compound	symmetry	case	theory	remark	result	measured
Cd7Gd3	No. 65	-	HSEsol	-	density of states within about 0.2 eV of the Fermi level 0.394 states/eV per atom; spin polarisation near the Fermi level -4.12 %; largest spin moment on one atom 7.309 μB	-
W16AgAu	C2/m	-	SOGGA	-	density of states within about 0.4 eV of the Fermi level 0.709 states/eV per atom	-
AgCoFeV	No. 47	-	DFT-LDA	doubtful	orbital moment of the most magnetic element 0.056 μB	-
Pt2Si	I4/mmm	+2.4% biaxial strain in the (100) plane	HSE06 hybrid DFT	-	theoretical band gap 0.00 eV	-
GaCaNO	No. 29	-	HSE06 hybrid DFT	-	lattice constant a 5.915 Å; lattice constant b 7.161 Å; lattice constant c 5.290 Å; density 4.144 g/cm³; mean distance to the nearest neighbour 2.020 Å	-
MoTiNbS6	No. 156	ε_biax = -2% in the (0001) plane	r²SCAN+rVV10	doubtful: the average over energy may be far from the value at the Fermi level itself, and can even change the other way	density of states within about 0.2 eV of the Fermi level 0.402 states/eV per atom	-
GaCoRuTa	No. 215	-	SOGGA	-	density of states within about 0.4 eV of the Fermi level 0.525 states/eV per atom; spin polarisation near the Fermi level 12.57 %; largest spin moment on one atom 0.654 μB	-
Sr6SiGeO2	P4/mmm	-	DFT (PBEsol)	-	formation energy -1.42 eV/atom	-
In5AlP4Sb2	No. 8	-	MACE-MPA-0 (machine-learned potential)	-	lowest optical phonon at the zone centre (negative if imaginary) 39.14 cm⁻¹	-
HgSbAs	No. 12	-	rev-vdW-DF2	-	density of states within about 0.2 eV of the Fermi level 0.342 states/eV per atom; energy relative to the R3m structure 44.97 meV/atom	-
ordered Fe3Al2.5Ga1.5	No. 6	-	SevenNet-l3i5 (machine-learned potential)	-	formation energy -0.28 eV/atom	-
CoAlNb	No. 194	-	DFT (PBEsol)	-	formation energy -0.34 eV/atom	-
CoAu3Cu	C2/c	-	r2SCAN meta-GGA	not the ground state	density of states within about 0.2 eV of the Fermi level 0.322 states/eV per atom; spin polarisation near the Fermi level -14.12 %; largest spin moment on one atom 2.105 μB	-
Pt6Rh2CoSc3	No. 12	ε_biax = -2.4% in the (001) plane	HSE06 hybrid DFT	-	density of states within about 0.4 eV of the Fermi level 0.402 states/eV per atom; spin polarisation near the Fermi level 3.04 %; largest spin moment on one atom 2.464 μB; energy relative to the unstrained cell 25.26 meV/atom; mean in-plane stress, positive in tension -11.76 GPa	-
Mo3Nb	No. 71	-	r2SCAN meta-GGA	-	density 9.765 g/cm³; mean distance to the nearest neighbour 2.744 Å; lattice constant a 3.185 Å; lattice constant b 4.504 Å; lattice constant c 9.028 Å; mean distance from the Nb site to its 14 nearest neighbours 2.944 Å	-
C18H22Al2O4Se2	No. 2	under 2 GPa	rVV10	-	volume 9.6 Å³/atom	C18H22Al2O4Se2 (P-1) at ambient pressure: volume 11.39 Å³/atom (163 K, diffraction)